Formula & Space group & Case & Functional & Remark & Highest phonon wavenumber at q = 0 (without LO–TO splitting) [cm⁻¹] & experimental value \\
\hline
A-type Lu2O3 & P-3m1 & +0.75% biaxial strain in the (0001) plane & PET-OMat-S (machine-learned potential) & without LO-TO splitting & 515 & unstrained Lu2O3 (Ia-3): highest zone-centre phonon 612 cm⁻¹ (Raman) \\
trigonal Cu$_2$ScGaO$_4$ & P$\bar{3}$m1 & - & RPBE & without LO-TO splitting & 681 & - \\
tetragonal Cu$_2$CdGeO$_4$ & I4mm & - & SevenNet-0 (machine-learned potential) & without LO-TO splitting & 518 & - \\
rhombohedral FeNi$_2$TeO$_6$ & R3 & - & PET-OMat-S (machine-learned potential) & not the ground state; without LO-TO splitting & 636 & - \\
Mg2CdZnSe4 & Pm & - & PET-OMat-S (machine-learned potential) & without LO-TO splitting & 297 & - \\
hexagonal GeSb$_4$Te$_7$ & P$\bar{3}$m1 & - & rVV10 & without LO-TO splitting & 159 & - \\
hexagonal ordered Pt$_2$Ge$_{1.5}$Si$_{1.5}$ & P$\bar{6}$m2 & - & PET-MAD-S 1.6 (machine-learned potential) & without LO-TO splitting & 289 & - \\
monoclinic Zr$_2$NbSnTe$_8$ & P2/m & - & MACE-MPA-0 (machine-learned potential) & doubtful: it relaxed to a cell whose proportions differ from the given one's by over 8%; without LO-TO splitting & 182 & - \\
OsSi & Pm-3m & +4.5% shear strain between [110] and [001] & DFT (PBE) & without LO-TO splitting & 291 & - \\
monoclinic CuSbBr$_4$ & P2/m & - & MACE-MPA-0+D3(BJ) (machine-learned potential) & without LO-TO splitting & 183 & - \\
zinc-blende GaSb & - & uniaxial [111] strain of +3% & DFT-LDA & without LO-TO splitting & 223 & GaSb (F-43m): highest zone-centre phonon 226 cm⁻¹ (by Raman scattering, on a bulk sample) \\
hexagonal-diamond Ge & - & (0001) plane strained biaxially by -0.75% & DFT (PBE) & without LO-TO splitting & 284 & unstrained Ge (4-layer polytype, P63/mmc): highest zone-centre phonon 299 cm⁻¹ (powder, Raman) \\
cubic KNbCl$_6$ & F$\bar{4}$3m & (001) plane strained biaxially by +0.8% & SevenNet-l3i5+D3(BJ) (machine-learned potential) & without LO-TO splitting & 359 & - \\
CuPt-ordered In$_{0.5}$Ga$_{0.5}$Sb & - & (0001) plane strained biaxially by -0.75% & DFT (PBEsol) & without LO-TO splitting & 207 & - \\
tetragonal ordered AlP$_{0.5}$As$_{0.5}$ & P$\bar{4}$m2 & sheared by +1.8% between the [100] and [001] axes & PET-MAD-S 1.6 (machine-learned potential) & without LO-TO splitting & 410 & - \\
cubic ordered Sn$_{0.125}$Si$_{0.375}$Ge$_{0.5}$ & P$\bar{4}$3m & (001) plane strained biaxially by -1% & DFT (PBEsol) & without LO-TO splitting & 390 & - \\
orthorhombic WRu & Cmmm & at the lattice parameters of WMo & PET-MAD-S 1.6 (machine-learned potential) & without LO-TO splitting & 166 & - \\
cubic La$_2$TiFeO$_6$ & Fm$\bar{3}$m & - & PET-OMat-S (machine-learned potential) & without LO-TO splitting & 749 & - \\
RbK5I6 & C2/m & - & PBE+D3(BJ) & without LO-TO splitting & 134 & - \\
rhombohedral ordered Mg$_{0.5}$Zn$_{0.5}$O & R$\bar{3}$m & - & PET-OMAD-S (machine-learned potential) & without LO-TO splitting & 535 & - \\
willemite-II Si$_3$N$_4$ & I$\bar{4}$3d & (111) in-plane biaxial strain of -1.5%, no out-of-plane cell relaxation & DFT (PBE) & without LO-TO splitting & 945 & unstrained Si3N4 (P63/m): highest zone-centre phonon 1047 cm⁻¹ (Raman) \\
monoclinic AlGa$_5$N$_6$ & Cm & - & MACE-MPA-0 (machine-learned potential) & without LO-TO splitting & 708 & - \\
orthorhombic TiSi & Cmmm & 7.5 GPa & PET-OMat-S (machine-learned potential) & without LO-TO splitting & 393 & - \\
GeO2 & Pa-3 & - & rigid-ion Morse (force field) & without LO-TO splitting & 915 & GeO2 (rutile-type, P42/mnm): highest zone-centre phonon 873 cm⁻¹ (300 K, micro-Raman spectroscopy) \\